As measured, ScNi2 (Fd-3m) has a formation enthalpy of -129 kJ/mol, or -0.4457 eV/atom (powder, direct synthesis calorimetry). According to DFT-PBEsol, ScNi2 (space group Fd-3m) has a formation enthalpy of -0.53 eV atom⁻¹. According to rSCAN, tetragonal CsLaSn2O6 (space group No. 123) (remark: doubtful: it includes the strain energy of another functional's geometry) has a formation enthalpy of -2.33 eV atom⁻¹.